According to r2SCAN+D3(BJ)+SOC, trigonal Hf2TiSe3Te3 in P3m1, No. 156 (under uniaxial strain of +4.5% in the [11-20] direction, other dimensions fixed) has an average DOS within approximately ±0.2 eV of the Fermi level of 0.212 states/eV per atom.
At the GGA-PBEsol level, cubic MnAl4 in Im-3m, No. 229 shows a magnetic moment per atom of 0.00 μB/atom.
At the LDA level, hexagonal ordered Ga0.5Al0.5Se in P-6m2, No. 187 shows a bulk modulus B of 32 GPa.
According to HISS, δ-Al3Ni2 in P-3m1 (-3% uniaxial strain along [11-20]) has a lowest optical phonon frequency at Γ (imaginary shown as negative) of 212.2 cm-1.
According to GGA-PBEsol, orthorhombic Hf2GeSiO8 in Cmm2, No. 35 has a static dielectric constant of 28.4.
According to GGA-PBEsol, CuNiSn in P4/nmm has an average DOS within approximately ±0.2 eV of the Fermi level of 0.563 states/eV per atom, a Voigt–Reuss–Hill shear modulus of 40.48 GPa, a modulus of elasticity (Hill average) of 109.7 GPa, an elastic modulus C11 of 166.7 GPa, an elastic modulus C12 of 96.14 GPa and an elastic modulus C13 of 97.08 GPa.
At the PET-MAD-S 1.6 (machine-learned potential) level, orthorhombic Ca2SnO4 in Pbam, No. 55 (ε_biax = -3% in the (001) plane) shows a lowest optical phonon frequency at Γ (imaginary shown as negative) of 112.5 cm-1.
According to GGA-PBEsol, Li2HgPbO4 in I-42m has a ΔE_f of -1.17 eV atom⁻¹.
At the HSE level, Mg4ZnCd3In4 in P-43m shows a bulk modulus B of 41 GPa.
At the HSE level, monoclinic ordered ZnSe0.75Te0.25 in Cm, No. 8 shows a theoretical direct band gap of 1.925 eV.
According to GGA-PBEsol, rhombohedral CdCN2 in R-3m, No. 166 has a cell volume per atom of 13.0 Å3/atom. Experimentally, it has a volume of 13.10 Å³/atom (diffraction).
At the r²SCAN level, CuAl2-type In2Cu in I4/mcm, No. 140 (+4.5% shear, axes [001] and [100]) shows a theoretical VBM–CBM gap of 0.00 eV.
According to r2SCAN+SOC, MgLaSn in P63/mmc has a ΔE_f of -0.67 eV atom⁻¹.
According to r²SCAN, rhombohedral CdZn4O2Te3 in R3m, No. 160 (remark: without LO-TO splitting) has a highest phonon wavenumber at q = 0 (without LO–TO splitting) of 525 cm-1.
At the MGGAC level, monoclinic Lu3HfPd4 in Cm, No. 8 (under uniaxial strain of +1.6% in the [001] direction, other dimensions fixed) shows an average DOS within approximately ±0.2 eV of the Fermi level of 0.567 states/eV per atom.
At the r2SCAN+SOC level, HfZrMo2Si2 in Cm shows a ΔE_f of -0.55 eV atom⁻¹.
According to GGA-PBEsol, monoclinic NaLiScMnSe4 in P2/m, No. 10 has a ΔE_f of -1.11 eV atom⁻¹.
At the r²SCAN level, triclinic MoNi5 in P-1, No. 2 shows an average DOS within approximately ±0.4 eV of the Fermi level of 0.998 states/eV per atom and an ω_max(Γ) of the simulation cell of 287.9 cm-1.
At the r²SCAN level, TiRhAu in C2/c shows a D_calc of 12.37 g/cm3, a ⟨d_NN⟩ of 2.628 Å, a unit-cell edge length a of 4.938 Å, a b-axis lattice constant of 8.253 Å, a c-axis lattice parameter of 4.906 Å and a β angle of the conventional unit cell of 111.0 deg.
At the GGA-PBEsol level, monoclinic Na2MoO2Se2 in C2/c, No. 15 shows a ΔE_f of -1.31 eV atom⁻¹.
At the PET-OMat-S (machine-learned potential) level, tetragonal MgIn2GeN4 in I-42m, No. 121 (lattice parameters set to MgIn2SnN4 values) (remark: without LO-TO splitting) shows a highest phonon wavenumber at q = 0 (without LO–TO splitting) of 582 cm-1.
According to HISS, BaZnSn in C2/m has an average DOS within approximately ±0.2 eV of the Fermi level of 0.110 states/eV per atom.
At the PET-MAD-S 1.6 (machine-learned potential) level, cubic CsPN2 in Fd-3m, No. 227 shows a ΔE_f of -0.56 eV atom⁻¹.
At the MACE-MPA-0 (machine-learned potential) level, cubic perovskite SrFeO3 in Pm-3m, No. 221 (+4.5% strain applied along the [001] axis) (remark: without LO-TO splitting) shows a highest phonon wavenumber at q = 0 (without LO–TO splitting) of 444 cm-1. As measured, unstrained SrFeO3 (cubic perovskite, Pm-3m) has a highest zone-centre phonon of 559 cm⁻¹ (300 K, far-infrared ellipsometry).